orthorhombic Al₃GaSb₂As₂ [No. 35] (+1.2% biaxial strain in the (001) plane) was studied in DFT (PBEsol), where its calculated VBM–CBM gap equals 0.4 eV.

triclinic ReSSe [No. 2] (+2% biaxial strain in the (001) plane) was studied in PBE+D3(BJ) (remark: doubtful), where its me* equals 0.71 mₑ.

Within revTPSS, orthorhombic MnFe₇B₄ [No. 35] (+2.4% biaxial strain in the (001) plane) is found to have a density of states within about 0.4 eV of the Fermi energy of 0.724 states/eV per atom, a DOS spin polarization near EF of -13.51 %, a maximum site-projected spin moment of 2.094 μB, a strain energy of 15.40 meV per atom and an average in-plane stress (tensile positive) of 11.12 GPa.

Within DFT (LDA), rhombohedral CuCo [No. 166] is found to have a net spin moment of 0.8 μ_B/atom.

Within DFT (r2SCAN), trigonal NbTa₅C₆ [No. 164] is found to have a density of states within about 0.4 eV of the Fermi energy of 0.309 states/eV per atom.

In experiments on Nd2CuO4 (I4/mmm), a = 3.944 Å (tetragonal) and the density is 7.3 g/cm³ (tetragonal). T′-Nd2CuO4 [I4/mmm] was studied in DFT (PBE), where its length of lattice vector a equals 3.950 Å, its unit cell dimension c equals 11.98 Å, its ρ equals 7.390 g cm⁻³ and its average nearest-neighbor distance equals 2.177 Å.

Within RPBE, rhombohedral Hg₄ZnS₅ [No. 160] (remark: doubtful: it includes the strain energy of another functional's geometry) is found to have a formation energy of -0.1 eV/atom.

hexagonal InZn₄VO₇ [No. 194] was studied in PBE+U, where its length of lattice vector a equals 3.340 Å and its unit cell dimension c equals 33.72 Å.

Within EAM (force field), orthorhombic TiTaAl₆ [No. 65] is found to have a K0 of 96 GPa.

Within DFT (r2SCAN), trigonal Si₂GeSn [No. 156] is found to have a mean atomic volume of 24 Å³ per atom.

When unstrained YTaO4 (P2/c) is measured, the band gap is 5.1 eV (powder, absorption edge and luminescence excitation). Within AM05, M'-type yttrium tantalate (-1% biaxial strain in the (100) plane) is found to have a calculated VBM–CBM gap of 4.0 eV.

orthorhombic Pd₂Ag₃Cu₂Ga [No. 47] was studied in DFT (PBEsol), where its N(EF) equals 0.224 states/eV per atom.

4H-germanium carbide (started as P63mc (form 2)) was studied in PET-MAD-S 1.6+D3(BJ) (machine-learned potential), where its S-wave velocity of the polycrystalline material equals 5.024 km/s and its θD from the mean sound velocity equals 723.7 K.

rhombohedral MgHgS₂ [No. 160] (-1.2% biaxial strain in the (0001) plane) was studied in PET-OMAD-S (machine-learned potential), where its mean atomic volume equals 24 Å³ per atom.

Within DFT (PBEsol), Ta3W3N4 [P4mm] is found to have a density of states within about 0.2 eV of the Fermi energy of 0.290 states/eV per atom.

orthorhombic KLaTi₂O₆ [No. 38] (-1% uniaxial strain along [001]) was studied in mBJ, where its calculated Eg (direct) equals 3.303 eV.

Within DFT (PBE), a nanosheet of Hf₂TiSnS₈ (+1.5% uniaxial strain in its plane, at right angles to a shortest lattice vector, other dimensions held) is found to have a hole eff. mass (directional harmonic avg.) of 0.331 mₑ.

Within DFT (PBE), orthorhombic YHf₂Zr [No. 25] is found to have a density of states within about 0.2 eV of the Fermi energy of 0.843 states/eV per atom and a Fermi-surface average of vF of 2.747 10⁵ m/s.

In experiments on unstrained Mo3InTe3 (P63/m), the band gap is 0 eV (a metal, no gap). Within DFT (PBE), hexagonal Mo₃InTe₃ [No. 176] (+3% biaxial strain in the (0001) plane) is found to have a calculated VBM–CBM gap of 0.0 eV.

trigonal ScInN₂ [No. 156] (-2% biaxial strain in the (0001) plane) was studied in GW (G0W0 from PBE), where its calculated VBM–CBM gap equals 2.2 eV.

Within PET-OMat-S (machine-learned potential), MgZnSe2 [Cm] (+1.2% uniaxial strain along [001]) is found to have a strain energy of 0.628 meV per atom and a uniaxial tensile stress (negative in compression) of 0.670 GPa.

monoclinic Sc₆AlInN₈ [No. 10] (+1% uniaxial strain along [010], other dimensions held) was studied in DFT (PBE), where its strain energy equals 1.278 meV per atom and its uniaxial tensile stress (negative in compression) equals 3.855 GPa.

Within DFT (PBEsol), MgCdZn2S4 [P3m1] (+0.5% biaxial strain in the (0001) plane) (remark: without LO-TO splitting) is found to have an ω_max(Γ) of 377 cm-1.

tetragonal NaLaHf₂O₆ [No. 121] (+2% uniaxial strain along [001]) was studied in DFT (PBEsol), where its ⟨ε⊥⟩ equals -0.525 %.

Within PBE+D3(BJ), rhombohedral CdZnSe₂ [No. 160] (+1% biaxial strain in the (0001) plane) is found to have a strain energy of 1.370 meV per atom and an average in-plane stress (tensile positive) of 0.931 GPa.

Ba3SrTa2O9 [P-3m1] was studied in DFT (PBEsol) (remark: doubtful), where its hole eff. mass (directional harmonic avg.) equals 1.512 mₑ.

A nanosheet of ZrMoS₄ (+0.5% biaxial strain in its plane) was studied in DFT (PBEsol), where its density of states within about 0.2 eV of the Fermi energy equals 0.583 states/eV per atom, its strain energy equals 0.565 meV per atom and its mean in-plane 2D stress (positive = tensile) equals 0.655 N/m.

In experiments on unstrained SiC (4H, P63mc), the hole mass is 1 m_e (density-of-states). 4H-SiC [P63mc] (+1.5% biaxial strain in the (0001) plane) was studied in GFN1-xTB (tight binding), where its hole eff. mass (directional harmonic avg.) equals 0.781 mₑ, its strain energy equals 7.588 meV per atom and its average in-plane stress (tensile positive) equals 7.005 GPa.

trigonal In₃GaSe₄ [No. 156] was studied in PBE+D3(BJ), where its G_VRH equals 15.91 GPa, its Young's modulus (Voigt–Reuss–Hill average) equals 40.05 GPa, its c11 equals 68.08 GPa, its c12 equals 21.89 GPa and its c13 equals 12.47 GPa.

trigonal YSc₅N₆ [No. 164] (-2.4% biaxial strain in the (0001) plane) was studied in PET-OMAD-S (machine-learned potential), where its strain energy equals 19.94 meV per atom and its average in-plane stress (tensile positive) equals -11.70 GPa.

InGaAl8Sb10 [Cm] was studied in PET-MAD-S 1.6 (machine-learned potential) (remark: without LO-TO splitting), where its ω_max(Γ) equals 325 cm-1.

Within DFT (r2SCAN), rhombohedral SrSb₂Fe₂O₇ [No. 155] is found to have a net spin moment of 0.0 μ_B/atom.